## Pb3Bi(PO4)3 in Cc
vdW-DF3-opt2 results
calculated minimum direct band gap: 3.76 eV

## Rb3Sb2Br9 in P-3m1
HSE06 results
calculated minimum direct band gap: 2.51 eV
lab value: optical gap = 2.48 eV

## 1T-ZrS2 in P-3m1
r2SCAN+D4 results
calculated minimum direct band gap: 1.87 eV

## Rb3Ti3O(PO4)3(P2O7) in Pca21
PBE+D3 results
calculated minimum direct band gap: 2.74 eV
lab value: band gap = 3.54 eV (orthorhombic, UV-Vis diffuse reflectance)

## defect stannite HgIn2Te4, r2SCAN+rVV10 optimized structure
HSE06 with spin-orbit coupling results
calculated minimum direct band gap: 0.89 eV
lab value: band gap = 0.9 eV (defect stannite, single crystal, 300 K, direct, E perpendicular to c, electroreflectance)

## InBr in Cmcm
r2SCANh results
calculated minimum direct band gap: 2.12 eV
lab value: smallest direct gap = 2.33 eV (2 K, polarised reflection)

## rock-salt PbSe in Fm-3m
r2SCAN0 results
calculated minimum direct band gap: 1.52 eV
lab value: smallest direct gap = 0.29 eV (rocksalt, 300 K)

## Cs2In2(Te4O10)(TeO3)2 in P-1, structure relaxed at the r²SCAN level
r2SCANh results
calculated minimum direct band gap: 4.32 eV

## Ba2SmInTe5 in Cmc21
BLYP results
remark: 4f levels left out
calculated minimum direct band gap: 0.70 eV

## defect chalcopyrite CdGa2S4, structure relaxed at the r²SCAN level
evGW0 results
calculated minimum direct band gap: 3.88 eV
lab value: smallest direct gap = 3.25 eV (thiogallate, 300 K, forbidden transition, optical)

## Na2In2SiS6 in Cc
r2SCAN+D4 results
calculated minimum direct band gap: 2.84 eV
lab value: band gap = 3.27 eV (monoclinic)

## K2AgIn3Se6 in C2/c, r2SCAN+rVV10 optimized structure
B3LYP results
calculated minimum direct band gap: 2.38 eV

## NdFeO3 perovskite
HSE06 results
remark: 4f levels left out
calculated minimum direct band gap: 3.63 eV
lab value: optical gap = 2.06 eV (orthorhombic)

## tetragonal CdP2
r2SCAN+D3 results
calculated minimum direct band gap: 1.81 eV
lab value: band gap = 2.02 eV (single crystal, 293 K)

## inverse spinel MgIn2S4 in Imma
r2SCAN0 results
calculated minimum direct band gap: 3.07 eV

## CdI2-type CoBr2
HSE06+D3 results
remark: D3 may have made this false
calculated minimum direct band gap: 3.50 eV
lab value: CoBr2 (P-3m1): band gap = 3.0 eV (film, 1 layer, scanning tunnelling spectroscopy)